First-principles data

- Sn3TiS3Se5 [P3m1, trigonal], under uniaxial strain of +0.8% in the [1-100] direction: r2SCAN+D3(BJ) (remark: doubtful) volume 24.2 Å³ per atom
- PdIn intermetallic [Pm-3m, cubic], +1% isotropic strain within the (111) plane: WC volume 17.3 Å³ per atom
- ordered SrSe0.75Te0.25 [I4/mmm, tetragonal]: PET-MAD-S 1.6 (machine-learned potential) volume 32.5 Å³ per atom
- SrPt2GaAl intermetallic [I-4m2, tetragonal]: MS0 volume 19.7 Å³ per atom
- Ti3Ir2Ga3 [P-62m]: HSE volume 15.7 Å³ per atom
- Ta5Rh [P4/mmm], +2% biaxial strain in the (001) plane: r2SCAN+SOC volume 17.5 Å³ per atom
- Nb3Pd2 [I4/mmm], -1.5% biaxial strain in the (001) plane: r²SCAN volume 16.2 Å³ per atom
- cadmium sulphide (CdS) [R3m, rhombohedral], +0.75% isotropic strain within the (0001) plane: MACE-MPA-0 (machine-learned potential) volume 26.6 Å³ per atom [experiment: unstrained CdS (F-43m): volume 24.81 Å³/atom (diffraction)]
- rubidium copper sulfide (RbCu4S3) [P4/mmm, tetragonal]: optB88-vdW volume 18.2 Å³ per atom
- AlGa2N2P [P3m1, trigonal]: vdW-DF-cx volume 13.8 Å³ per atom
- Mg2ZnO3 [Immm], at 4 GPa: r²SCAN volume 9.2 Å³ per atom
- AgPN2 [I-42d, tetragonal], P = 12 GPa: r²SCAN volume 10.5 Å³ per atom
- Sb2O2Se [I4/mmm, tetragonal]: N12 volume 16.4 Å³ per atom
- SrCaAu2Ga2 intermetallic [P-3m1, trigonal]: HSE volume 23.4 Å³ per atom
- Nb3V2Cr intermetallic [Cmmm, orthorhombic], +3.6% isotropic strain within the (001) plane: HSEsol volume 15.4 Å³ per atom
- AlGaBP3 [P3m1, trigonal], P = 16 GPa: rSCAN volume 15.5 Å³ per atom